First-principles data

- 2H-silicon carbide, ε_[11-20] = +0.5%, uniaxial: DFT (r2SCAN) volume per atom 10.4 Å3/atom [experimental value: unstrained SiC (P63mc): volume = 10.34 Å³/atom (diffraction)]